Calculations on a sheet of ZrS2 with DFT (PBE) yield a mean in-plane stiffness (2D Young's modulus) of 73.13 N/m. Calculations on cubic CsRbGeI<sub>6</sub> in F-43m with PET-OMat-S (machine-learned potential) (remark: without LO-TO splitting) yield a highest optical phonon frequency at Γ of 152 cm^-1. With DFT (PBE), we obtain for Y2Cr5Mn in R3m a unit-cell edge length a of 5.228 Å and a cell length c of 47.28 Å. Calculations on cubic Pb<sub>2</sub>SSe in Fd-3m with DFT (PBEsol) (remark: doubtful: it includes the strain energy of another functional's geometry) yield an energy relative to the Pmm2 ordering of -10.18 meV atom⁻¹. As measured, SrSnO3 (Pnma) has a volume of 13.13 Å³/atom (diffraction). Calculations on orthorhombic strontium tin oxide in Cmcm with rigid-ion Morse (force field) yield a V/N of 13.3 A^3/atom. Calculations on monoclinic Rb<sub>2</sub>VW<sub>3</sub>O<sub>12</sub> in Cm with DFT (r2SCAN) yield a maximum site-projected spin moment of 0.930 μ_B. Calculations on Mg3PAs in Cmme with PET-MAD-S 1.6 (machine-learned potential) yield a compression modulus of 57 GPa. With DFT (PBE), we obtain for monoclinic In<sub>5</sub>GaAs<sub>6</sub> in Cm (under +3% shear between [001] and [010]) an average nearest-neighbor distance of 2.597 Å, a min. In–1NN distance of 2.642 Å and a maximum first-shell bond length around indium of 2.703 Å. Calculations on tetragonal BaCaTi<sub>2</sub>O<sub>6</sub> in P4/mmm ((001)-plane biaxial strain: +0.75%) with PET-MAD-S 1.6+D3(BJ) (machine-learned potential) yield a strain-induced change in total energy of 1.555 meV atom⁻¹ and an average in-plane normal stress (+ tensile, − compressive) of 2.757 GPa. With revTPSS, we obtain for rhombohedral CdSnSb<sub>2</sub> in R3m ((0001)-plane biaxial strain: -1.5%) a DOS near E<sub>F</sub> (about ±0.2 eV) of 0.206 states/eV per atom and an average Fermi velocity of 5.046 10⁵ m/s. Calculations on tetragonal GST-124 in I-4m2 (at p = 2 GPa) with DFT (LDA) yield a V/N of 29.1 A^3/atom. With DFT (PBE), we obtain for rhombohedral GaInAsN in R3m a V/N of 19.8 A^3/atom. Calculations on monoclinic indium sesquioxide in C2/m ((100)-plane biaxial strain: -2%) with DFT (r2SCAN) yield a strain-induced change in total energy of 9.479 meV atom⁻¹ and an average in-plane normal stress (+ tensile, − compressive) of -5.605 GPa. With DFT (PBE), we obtain for monoclinic SnGeTe<sub>2</sub> in Cm a V/N of 31.1 A^3/atom. Calculations on O3-lithium cobaltate with PBEsol+U yield a direction-averaged optical dielectric constant of 5.935 and a n<sub>∞</sub> (orientational average) of 2.436. Calculations on LuNbSe4 in P-6m2 with PBE+D3(BJ) yield a frequency of the lowest Γ-point optical mode (negative values denote imaginary frequencies) of 13.75 cm^-1. Calculations on rhombohedral CaAl<sub>2</sub>ZrO<sub>6</sub> in R32 with WC yield an average electron effective mass of 1.81 m_0. With optB88-vdW, we obtain for tetragonal TaWRu<sub>3</sub>Co<sub>3</sub> in P4mm ((001)-plane biaxial strain: +1.5%) a DOS near E<sub>F</sub> (about ±0.2 eV) of 0.920 states/eV per atom, a strain-induced change in total energy of 7.487 meV atom⁻¹ and an average in-plane normal stress (+ tensile, − compressive) of 5.405 GPa. Experiment gives SrTiO3 (cubic perovskite, Pm-3m) at ambient pressure a highest zone-centre phonon of 546.1 cm⁻¹ (single crystal, 300 K, FTIR reflectivity). Calculations on SrTiO3 in P4mm (at 20 GPa) with DFT (PBEsol) (remark: without LO-TO splitting) yield a highest optical phonon frequency at Γ of 650 cm^-1. With MACE-MPA-0 (machine-learned potential), we obtain for monoclinic PtPdNi<sub>2</sub>Ge<sub>4</sub> in Pm a V/N of 15.2 A^3/atom. With PBE+rVV10L, we obtain for monoclinic GeSi<sub>3</sub> in Cm a computed VBM–CBM gap of 0.45 eV. With DFT (PBE), we obtain for Hf2Au3Al3 in Amm2 a computed VBM–CBM gap of 0.00 eV. With DFT (LDA), we obtain for a sheet of NbWTe₄ (uniaxial strain of +3% parallel to the shortest primitive vector, no Poisson relaxation) (remark: doubtful: the average over energy may be far from the value at the Fermi level itself, and can even change the other way) a DOS near E<sub>F</sub> (about ±0.2 eV) of 0.701 states/eV per atom. Calculations on orthorhombic TaNbBi<sub>2</sub> in Imm2 with DFT (r2SCAN) (remark: without LO-TO splitting) yield a highest optical phonon frequency at Γ of 206 cm^-1. Calculations on tetragonal SnZn<sub>3</sub>Te<sub>4</sub> in P4/mmm with WC (remark: doubtful) yield a DOS near E<sub>F</sub> (about ±0.2 eV) of 0.338 states/eV per atom. With r²SCAN+D3(BJ), we obtain for tetragonal Cd<sub>3</sub>S<sub>2</sub>Te in I-4m2 a V/N of 27.9 A^3/atom. As measured, NiSi (Pnma) has a highest zone-centre phonon of 398 cm⁻¹ (film, Raman scattering at room temperature). Calculations on NiSi in Pmmn (+2.4% biaxial strain in the (010) plane) with DFT (PBEsol) (remark: without LO-TO splitting) yield a highest optical phonon frequency at Γ of 385 cm^-1. Calculations on cubic Zr<sub>3</sub>Ni<sub>3</sub>Sb<sub>4</sub> in I-43d (at p = 5 GPa) with PET-OMAD-S (machine-learned potential) (remark: without LO-TO splitting) yield a highest optical phonon frequency at Γ of 297 cm^-1. Calculations on orthorhombic PdNi<sub>2</sub> in Immm with DFT (PBE) yield a DOS near E<sub>F</sub> (about ±0.2 eV) of 1.691 states/eV per atom, an average Fermi velocity of 2.363 10⁵ m/s, a spin polarization ratio near the Fermi energy of -82.55 %, a maximum site-projected spin moment of 0.790 μ_B and an isotropically averaged Drude plasma energy of 6.407 eV. With rVV10, we obtain for monoclinic PbPt<sub>3</sub>S<sub>4</sub>Se<sub>4</sub> in P2/m a V/N of 21.8 A^3/atom. Calculations on a two-dimensional (2D) nanosheet of cadmium(II) iodide (-2% in-plane biaxial strain) with DFT (LDA) yield an E<sub>vac</sub> − E<sub>VBM</sub> of 6.22 eV. Calculations on monoclinic Mo<sub>3</sub>NbO<sub>8</sub> in P2/m with DFT (PBE) yield an enthalpy of formation of -1.93 eV atom⁻¹.